Q: What does PBEsol+D3(BJ) give for the gallium aluminum nitride Ga5AlN6 (P3m1) (-1.5% biaxial (0001) strain at constant perpendicular cell length)?
A: The mean electron mass is 0.20 m_e.

Task: estimate the PBE result for polarite (BiPd) (+0.5% [100] uniaxial strain).
Answer: longest distance from Bi to its first shell of neighbours 3.304 Å and mean transverse strain -0.220 %

Q: What does PBE give for Al2SeS (R3m) (at 4.5 GPa)?
A: The hole mass (harmonic mean over directions) is 0.405 m_e.

Q: What does MACE-MPA-0 (machine-learned potential) give for the bismuth antimonide Bi2Sb (C2/m)?
A: The shear modulus (Hill average) is 8.83 GPa and the Young's modulus (Hill average) is 24.18 GPa.

Task: estimate the rigid-ion Morse (force field) result for MgGeO3 (R32) (remark: without LO-TO splitting).
Answer: top optical phonon 847 cm-1
Experimentally, MgGeO3 (R-3) has a highest zone-centre phonon of 722 cm⁻¹ (powder, Raman and infrared spectroscopy).

Task: estimate the HSE06@PBE result for the lutetium niobium oxide LuNbO4 (P-4m2) (P = 4 GPa).
Answer: theoretical smallest direct gap 4.392 eV

Task: estimate the PBE+D3 result for the Au-In compound AuIn (P4/mmm).
Answer: density of states within about 0.2 eV of the Fermi level 0.423 states/eV per atom

Task: estimate the PBEsol result for the strontium lead titanium oxide SrPbTi2O6 (P4/mmm) (biaxially strained by +1.5% in the (001) plane).
Answer: theoretical band gap 1.81 eV
Experiment gives Pb0.5Sr0.5TiO3 (alloy) an optical gap of 3.55 eV (film).

Task: estimate the r2SCAN result for body-centered tetragonal In (remark: doubtful: the cell's symmetry or starting geometry may have kept it from a lower structure).
Answer: elastic constant C11 65.27 GPa, elastic constant C12 57.17 GPa, elastic constant C13 47.68 GPa, elastic constant C33 47.71 GPa and elastic constant C44 8.41 GPa
Experiment gives it a C11 of 44.4 GPa (tetragonal, single crystal, 300 K, adiabatic), a C12 of 40.56 GPa (bct, single crystal, 77 K), a C13 of 41.5 GPa (body-centered tetragonal, single crystal, 298 K, adiabatic), a C33 of 44.4 GPa (single crystal, 293 K) and a C44 of 6.6 GPa (tetragonal).

Task: estimate the HSE06@PBE result for ordered LiTa0.5Nb0.5Se3 (R3).
Answer: theoretical band gap 1.11 eV

Task: estimate the PBE+D3(BJ) result for a 2D form of gallium selenide GaSe.
Answer: ionization energy 5.54 eV

Q: What does GFN1-xTB (tight binding) give for ordered GaAs0.75P0.25 (P-43m)?
A: The volume is 23.6 Å³/atom.

Q: What does GFN1-xTB (tight binding) give for the molybdenum lead sulfide Mo6PbS8 (R-3) (+3% biaxial (0001) strain at constant perpendicular cell length)?
A: The theoretical band gap is 0.00 eV.

Q: What does PBE give for B2 AuMg (Pm-3m)?
A: The density of states within about 0.2 eV of the Fermi level is 0.284 states/eV per atom and the mean Fermi velocity is 12.97 10⁵ m/s.

Task: estimate the WC result for o-HfO2 (Pca2_1).
Answer: volume 11.0 Å³/atom
In the lab, HfO2 (P21/c) shows a volume of 11.53 Å³/atom (diffraction).

Task: estimate the MACE-MPA-0 (machine-learned potential) result for the bismuth aluminum oxide BiAl3O6 (Cm).
Answer: volume 12.1 Å³/atom

Q: What does GFN1-xTB (tight binding) give for ordered In0.25Al0.75P0.25As0.75 (Pm) (-1.6% [001] uniaxial strain)?
A: The energy relative to the unstrained cell is 0.865 meV/atom and the uniaxial stress, positive in tension is -0.760 GPa.

Q: What does PET-MAD-S 1.6 (machine-learned potential) give for TiMoCN (R3m)?
A: The lowest optical phonon at the zone centre (negative if imaginary) is 155.1 cm⁻¹.

Q: What does SCAN give for β-Ag2Te (P2_1/c) (+1.6% biaxial (010) strain at constant perpendicular cell length)?
A: The theoretical band gap is 0.00 eV.
Experimentally, unstrained Ag2Te (P21/c) has a band gap of 0.06 eV.

Task: estimate the r2SCAN result for anduoite (RuAs2) (biaxially strained by +2% in the (001) plane).
Answer: volume 17.4 Å³/atom
Experimentally, unstrained RuAs2 (Pnnm) has a volume of 16.61 Å³/atom (diffraction).

Q: What does r2SCAN give for the manganese arsenide MnAs (P6_3/mmc) (B4-type starting model) (remark: not the ground state)?
A: The volume is 21.4 Å³/atom.
Experiment gives MnAs (Pnma) a volume of 16.73 Å³/atom (diffraction).

Q: What does rev-vdW-DF2 give for L12 Pd3Sn (under uniaxial strain of +1% in the [111] direction, other dimensions fixed)?
A: The energy relative to the unstrained cell is 1.265 meV/atom and the uniaxial stress, positive in tension is 2.535 GPa.

Q: What does r2SCAN give for the tantalum tungsten oxide Ta3WO8 (P2/m)?
A: The density of states within about 0.4 eV of the Fermi level is 0.339 states/eV per atom.

Q: What does PBEsol give for the manganese cobalt phosphide MnCoP (Pnma)?
A: The net moment is 0.96 μB/atom.
Experiment gives it a saturation moment per atom of 1 μB (approximate).

Task: estimate the HSE06@PBE result for Mg2Cd3ZnTe6 (C222) (+0.5% uniaxial strain along [100]).
Answer: theoretical band gap 1.98 eV

Q: What does SevenNet-0 (machine-learned potential) give for Li6CoCl8 (Fm-3m) (-0.8% biaxial strain in the (111) plane)?
A: The volume is 18.1 Å³/atom.
In the lab, unstrained Li6CoCl8 (Fm-3m) shows a volume of 17.99 Å³/atom (diffraction).

Task: estimate the PBE result for the molybdenum hafnium sulfide MoHfS4 (Cmmm).
Answer: volume 20.9 Å³/atom

Task: estimate the r2SCAN+rVV10 result for the rhenium chloride ReCl6 (R-3) (-3% [0001] uniaxial strain).
Answer: density of states within about 0.2 eV of the Fermi level 0.486 states/eV per atom, spin polarisation near the Fermi level 99.90 %, largest spin moment on one atom 0.931 μB, energy relative to the unstrained cell 3.225 meV/atom and uniaxial stress, positive in tension -1.373 GPa

Q: What does PET-OMat-S (machine-learned potential) give for Li2GeTeO6 (R3) (biaxially strained by +2% in the (0001) plane)?
A: The volume is 10.1 Å³/atom.

Task: estimate the PBE result for 8H-SiC (-1.5% [11-20] uniaxial strain).
Answer: volume 10.4 Å³/atom
When unstrained SiC (8-layer polytype, P63mc) is measured, the volume is 10.34 Å³/atom (diffraction).

Q: What does PBE give for CaF2-type CoSi2 (biaxially strained by +3% in the (001) plane)?
A: The density of states within about 0.2 eV of the Fermi level is 0.368 states/eV per atom, the mean Fermi velocity is 6.983 10⁵ m/s, the energy relative to the unstrained cell is 14.74 meV/atom and the mean in-plane stress, positive in tension is 6.232 GPa.

Task: estimate the PBEsol+D3 result for ordered Cd0.5Zn0.5Se (R3m).
Answer: lowest optical phonon at the zone centre (negative if imaginary) 37.69 cm⁻¹